Simulation summary

With DFT (PBEsol), we obtain for cubic Sn₃Y a density of 7.379 g/cm³, a mean distance to the nearest neighbour of 3.284 Å, a lattice constant a of 4.644 Å and a mean distance from the Y site to its 12 nearest neighbours of 3.284 Å. Experiment gives it a = 4.667 Å (experimental value quoted from Kawashima et al.).
With PET-OMat-S (machine-learned potential), we obtain for Mg₄MnN₄ [P4̄3m] a bulk modulus of 114 GPa.
With SevenNet-l3i5 (machine-learned potential), we obtain for Ge3Si5 [Cm] (at 6 GPa) a volume of 20.2 Å³/atom.
With TPSS, we obtain for cubic CsGeI3 [Pm-3m] a formation energy of -0.96 eV/atom.
Calculations on AgAlRe₂ [P4/mmm] with r2SCAN meta-GGA yield a formation energy of 0.53 eV/atom.
Calculations on NiTe₄V [P2₁/m] with DFT (PBE) yield a density of states within about 0.4 eV of the Fermi level of 0.565 states/eV per atom.
Calculations on AsH₈Na₂O₁₀P [Pm] (at 9 GPa) with r2SCAN meta-GGA (remark: doubtful) yield a hole mass (harmonic mean over directions) of 5.922 m_e.
With TPSS, we obtain for GeSi₄Sn₃ [P2] a volume of 26.0 Å³/atom.